With DD-RSH-CAM, we obtain for InGaAlP3 (indium gallium aluminum phosphide) in P3m1 a calculated energy band gap of 1.97 eV.

Calculations on Ba2ZrPdO6 (barium zirconium palladium oxide) in Fm-3m with DFT-LDA (remark: doubtful) yield a harmonic mean of the directional hole effective masses of 2.355 mₑ.

With BEEF-vdW, we obtain for V2WGe2Si4 in C222 a formation energy of -0.24 eV/atom.

With GW (G0W0@HSE06), we obtain for Cu2ZnIn2Se3S2 in Cm a calculated minimum direct band gap of 0.912 eV.

With PBEsol+DMFT, we obtain for PdAs2 in C2/c a long-time d-shell moment in the paramagnet (maximum over sites) of 0.018 Bohr magnetons and a largest instantaneous d-shell magnetic moment of 0.759 Bohr magnetons.

Calculations on NaLi2BiBr6 in R-3 (+2.25% biaxial strain in the (0001) plane, other dimensions held) with HISS+SOC yield a calculated energy band gap of 3.51 eV.

With PET-OMat-S (machine-learned potential), we obtain for SrSbH in R3m an elastic tensor component C44 of 21.07 GPa, a Voigt-Reuss-Hill Poisson ratio ν_VRH of 0.278, a polycrystalline P-wave velocity of 3.260 km/s, a S-wave velocity of the polycrystalline material of 1.808 km/s and a θD from elastic constants of 200.4 K.

Calculations on K2NaH2F in Cm (-1.2% (001) biaxial strain) with DFT (PBEsol) yield a calculated minimum direct band gap of 3.429 eV.

Calculations on MgCdZn4Se2Te4 in C222 with DFT (PBEsol) yield an electron effective mass m* of 0.10 mₑ.

Calculations on C54 TiGe2 with r2SCAN meta-GGA yield an a-axis length of 5.045 Å, a length of lattice vector b of 8.626 Å, a lattice parameter c of 8.732 Å, a ρ_calc of 6.752 g/cc, a mean nearest-neighbour distance of 2.616 Å and a shortest Ti–X distance (X in the first shell) of 2.616 Å. Experimentally, TiGe2 (Fddd) has a = 8.611, b = 5.031, c = 8.789 Å (powder XRD, on the paper's own axes) and a density of 6.69 g/cm³ (TiSi2 type, X-ray).

With r2SCAN meta-GGA, we obtain for Cs2LaBiTe4 (cesium lanthanum bismuth telluride) in P2/m an a-axis length of 8.157 Å, a length of lattice vector b of 4.704 Å, a lattice parameter c of 9.328 Å, a ρ_calc of 5.452 g/cc, a mean nearest-neighbour distance of 3.367 Å and an interaxial angle β in the conventional cell of 106.9 degrees.

With HSE06 hybrid DFT, we obtain for NbVF6 (niobium vanadium fluoride) in I4/mmm (uniaxial ε_[110] = +1%, ε⊥ = 0) (remark: doubtful) a calculated energy band gap of 2.22 eV.